DFT results

Task: estimate the PBEsol result for Cd3Mg3S5Te (P3m1).
Answer: volume per atom 25.0 A^3/atom

Task: estimate the PBEsol result for Cu2LaMgP2 (P-3m1) (remark: without LO-TO splitting).
Answer: top zone-centre optical mode 318 cm⁻¹

Task: estimate the MACE-MPA-0 (machine-learned potential) result for PdPtZr2 (Amm2) (remark: without LO-TO splitting).
Answer: top zone-centre optical mode 167 cm⁻¹

Q: What does PBEsol give for Ga5N2PSbAs (Cm)?
A: The wavenumber of the lowest-lying optical phonon at the Brillouin zone centre (negative if imaginary) is 53.00 cm⁻¹.

Task: estimate the PBEsol result for AlGa3PAs3 (Amm2) (remark: without LO-TO splitting).
Answer: top zone-centre optical mode 374 cm⁻¹

Task: estimate the HSE03 result for FeSi (Pm-3m).
Answer: calculated band gap E_g 0.00 eV
In experiments on FeSi (cubic, P213), the band gap is 0.06 eV (approximate, below 100 K; gap closes at higher temperature).

Task: estimate the r²SCAN result for Al7InN5P3 (Pm).
Answer: unit cell dimension a 5.968 Å, lattice parameter b 3.442 Å, cell length c 11.15 Å, mass per unit volume 3.384 g/cm3, average nearest-neighbor distance 2.011 Å and β (conventional cell) 90.44 °

Task: estimate the PBEsol result for Ta2LiCsO6 (Pmm2) (remark: doubtful).
Answer: calculated band gap E_g 2.18 eV

Task: estimate the r²SCAN result for Cd3SbBr2Cl (Pm).
Answer: formation energy -0.79 eV atom⁻¹

Q: What does PBEsol give for AlTiSi (Cmcm)?
A: The ρ(300 K) is 15.3 μΩ cm.

Q: What does HSE06 give for MoB (I41/amd) (+1.6% biaxial strain in the (100) plane)?
A: The volume per atom is 10.4 A^3/atom.
In experiments on unstrained MoB (I41/amd), the volume is 10.23 Å³/atom (diffraction).

Task: estimate the SevenNet-0 (machine-learned potential) result for InAl4P3As2 (R3m) (at 1.5 GPa).
Answer: volume per atom 22.4 A^3/atom

Q: What does r²SCAN give for SnZnCu2S4 (P-42c)?
A: The relative total energy (I-4 phase taken as zero) is 0.99 meV atom⁻¹.

Q: What does HISS+SOC give for Al5P2As2Sb (I-4m2)?
A: The calculated smallest valence-to-conduction band gap at the same k-point is 1.837 eV.

Task: estimate the HSE06 result for IrTiCa (P4/nmm).
Answer: calculated band gap E_g 0.00 eV

Q: What does PET-OMat-S (machine-learned potential) give for AlIn2P2As (Cm)?
A: The formation energy is -0.34 eV atom⁻¹.

Q: What does r²SCAN give for Ac2SH4 (R-3m)?
A: The wavenumber of the lowest-lying optical phonon at the Brillouin zone centre (negative if imaginary) is 63.47 cm⁻¹, the one-third of the trace of the high-frequency dielectric tensor is 5.484, the polarization-averaged long-wavelength refractive index is 2.342 and the signed birefringence (n_ε − n_ω) is -0.057.

Task: estimate the r²SCAN result for Ag6AsPS8 (Pm) (-2.4% [100] uniaxial strain).
Answer: volume per atom 21.8 A^3/atom

Q: What does r²SCAN give for RhGe2 (I4/mcm)?
A: The C33 is 266.4 GPa, the C44 is 33.92 GPa, the Poisson's ratio from the Hill-averaged bulk and shear moduli is 0.331, the aggregate compressional wave velocity V_P is 5.124 km/s, the transverse acoustic velocity v_T in polycrystalline form is 2.576 km/s and the θ_D from the mean sound velocity is 343.7 K.

Task: estimate the r²SCAN result for Al2PtSc6 (P-62m) (keeping the Hf6PtAl2 lattice).
Answer: average nearest-neighbor distance 2.834 Å and avg. 1NN shell distance (Sc site) 3.117 Å

Task: estimate the BEEF-vdW result for Ti3N4 (R-3m).
Answer: volume per atom 10.1 A^3/atom

Task: estimate the PBEsol result for Al3Cu2NiScY2 (Amm2) (remark: without LO-TO splitting).
Answer: top zone-centre optical mode 314 cm⁻¹

Q: What does HISS give for TiZrN (Cmmm)?
A: The DOS within ~0.4 eV of E_F is 0.366 states/eV per atom, the ω_max(Γ) of the simulation cell is 600.9 cm⁻¹ and the formation energy referenced to the Pnnm phases of Zr2N and Ti2N is 47.43 meV atom⁻¹.

Task: estimate the PBEsol result for B2 MnRh.
Answer: volume per atom 13.3 A^3/atom
Experimentally, it has a volume of 14.20 Å³/atom (diffraction).